{"compound": "ordered Sr0.75Ca0.25Se2", "space_group": "P2", "system": "under uniaxial strain of +2.4% in the [001] direction", "method": "GGA-PBEsol", "remark": "without LO-TO splitting", "top zone-centre optical mode [cm-1]": 231}
{"compound": "Br3Fr2I2Na3", "space_group": "C2/m", "method": "r²SCAN", "remark": "without LO-TO splitting", "top zone-centre optical mode [cm-1]": 173}
{"compound": "Sc6Bi3TeSe2", "space_group": "C2/m", "method": "HSE", "remark": "without LO-TO splitting", "top zone-centre optical mode [cm-1]": 228}
{"compound": "WF5", "space_group": "C2/c", "observed": "WF5 (C2/m): highest zone-centre phonon = 751 cm⁻¹ (powder, 295 K, ATR infrared spectroscopy)", "method": "r²SCAN+rVV10", "remark": "without LO-TO splitting", "top zone-centre optical mode [cm-1]": 729}